DFT results

[r²SCAN] Y2Ir6Si in Fm-3m: E_form = -0.7 eV per atom
[r2SCAN+rVV10] tetragonal Al₃LiP₂Te₂ in P4̄m2: E_form = -0.7 eV per atom
[r2SCANh] Zn4Be12PoSe15 in Cm: E_form = -0.9 eV per atom
[r²SCAN] triclinic TaHf₉InO₂₁ in P1̄: E_form = -3.6 eV per atom
[r²SCAN] ThSiO4 in I41/a: E_form = -3.6 eV per atom; vs measured: ThSiO4 (I41/amd): formation enthalpy = -2144 kJ/mol (powder, 298 K, oxide melt solution calorimetry)
[r²SCAN] hexagonal Os₆Ru₄₅Re₂Ta₂Ca in P6̄m2: E_form = 0.0 eV per atom
[GGA-PBEsol] hexagonal V₂Zr₃Si₃C in P6₃/mcm: E_form = -0.9 eV per atom
[r2SCAN+rVV10] triclinic GdSb₁₇As₆TeS₃₅ in P1: E_form = -0.3 eV per atom